Calculated properties

| crystal | symmetry | system | observed | functional | remark | result |
|---|---|---|---|---|---|---|
| rhombohedral perovskite LaAlO3 | - | - | band gap = 5.6 eV (perovskite) | GGA-PBE | - | calculated Eg (direct) 4.091 eV |
| CuBr | - | 2D form, on the lattice of CuI | - | GFN1-xTB (tight binding) | - | calculated bandgap energy 3.0 eV |
| ZrSiO | #129 | - | - | MACE-MPA-0 (machine-learned potential) | - | elastic constant C44 107.7 GPa; Hill-averaged Poisson ratio 0.277; vL (polycrystal) 8.013 km/s; speed of sound (shear waves, polycrystal) 4.453 km/s; θD from the mean sound velocity 622.5 K |
| YNi2B2C | I4/mmm | - | - | PET-OMat-S (machine-learned potential) | - | volume 11 A^3/atom |
| ordered Mg0.5Hg0.5Se | #160 | -1% biaxial strain in the (10-10) plane | - | PET-OMat-S (machine-learned potential) | - | volume 29 A^3/atom |
| AuCu2Sn | Ama2 | - | - | TPSS | doubtful: it includes the strain energy of another functional's geometry | formation energy per atom 0.0 eV per atom |
| Cd2Zn3Se4Te | #44 | +3% biaxial strain in the (001) plane | - | GGA-PBE | - | hole effective mass (harmonic mean over directions) 0.176 m_0; ΔE vs. the undeformed cell 7.725 meV/atom; mean in-plane stress σ∥ (positive = tensile) 1.558 GPa |
| RbKBrI | #123 | +3.6% biaxial strain in the (001) plane | - | GGA-PBE | - | cell length a 5.192 Å; length of lattice vector c 7.131 Å; mass per unit volume 2.863 g/cm3; mean nearest-neighbour (NN) spacing 3.566 Å; shortest bond length from Br to its first coordination sphere 3.566 Å; longest Br bond length in the first coordination shell 3.671 Å |
| Sc2InGaSe6 | #187 | - | - | GGA-PBEsol | - | volume 25 A^3/atom |
| ZnSe | #129 | - | - | LDA (VWN) | doubtful: it includes the strain energy of another functional's geometry | relative energy vs. the sphalerite-type polymorph 178.1 meV/atom |
| Y2AgO4 | #139 | at 4 GPa | - | GGA-PBEsol | doubtful | near-Fermi-level density of states (DOS, window half-width ≈ 0.2 eV) 0.073 states/eV per atom |
| ScGa2AlO6 | #146 | - | - | SevenNet-l3i5 (machine-learned potential) | without LO-TO splitting | highest phonon wavenumber at q = 0 (without LO–TO splitting) 661 cm^-1 |
| Cd2SbCl | #160 | - | - | PBE+D3(BJ) | without LO-TO splitting | highest phonon wavenumber at q = 0 (without LO–TO splitting) 180 cm^-1 |
| ordered Ge0.25Si0.75 | #63 | +4.5% uniaxial strain along [001] | - | GGA-PBEsol | - | ΔE vs. the undeformed cell 18.23 meV/atom; uniaxial tensile stress (negative in compression) 6.048 GPa |
| MoCSi | I4mm | -1.6% biaxial strain in the (001) plane | - | PET-OMat-S (machine-learned potential) | - | volume 12 A^3/atom |
| CoNi4Si10 | I4/m | +4.5% shear strain between [001] and [100] | - | rSCAN | - | near-Fermi-level density of states (DOS, window half-width ≈ 0.4 eV) 0.210 states/eV per atom |
| PbSe | #194 | - | PbSe (rocksalt, Fm-3m): smallest direct gap = 0.29 eV (300 K) | GGA-PBEsol | - | calculated Eg (direct) 1.042 eV |
| GeZr2O6 | #21 | - | - | GGA-PBE | doubtful | volume 23 A^3/atom |
| WMoSe2Te2 | #187 | +1.5% biaxial strain in the (0001) plane, other dimensions held | - | DFT-LDA | doubtful: the gap is so narrow that the bands may be inverted | CBM effective mass 0.64 m_0 |
| Ta4SeO | - | 2D form | - | GGA-PBE | - | mean nearest-neighbour (NN) spacing 2.511 Å; thickness between the outermost atoms 6.892 Å; cell length a 3.256 Å; average of the 5 shortest interatomic distances from the O site 2.348 Å |
| MnTiO3 | R3c | - | ordered moment = 3.9 μB (for Mn, at 2 K, by neutron diffraction) | GGA-PBE | - | maximum atom-resolved spin moment 4.562 μB |
| CdZnSeTe | R3m | +1.5% uniaxial strain along [1-100], other dimensions held | - | Stillinger-Weber (force field) | without LO-TO splitting | highest phonon wavenumber at q = 0 (without LO–TO splitting) 294 cm^-1 |
| SrFe2ZrO6 | #123 | at 4 GPa | - | MACE-MPA-0 (machine-learned potential) | - | volume 11 A^3/atom |
| Co4NiSi10 | #12 | - | - | GGA-PBE | - | near-Fermi-level density of states (DOS, window half-width ≈ 0.4 eV) 0.290 states/eV per atom |